First-principles data

[optB88-vdW] chalcopyrite cadmium germanium phosphide (I-42d), -0.5% strain applied along the [001] axis: volume = 23.5 Å3/atom [experiment: unstrained CdGeP2 (I-42d): volume 22.15 Å³/atom (diffraction)]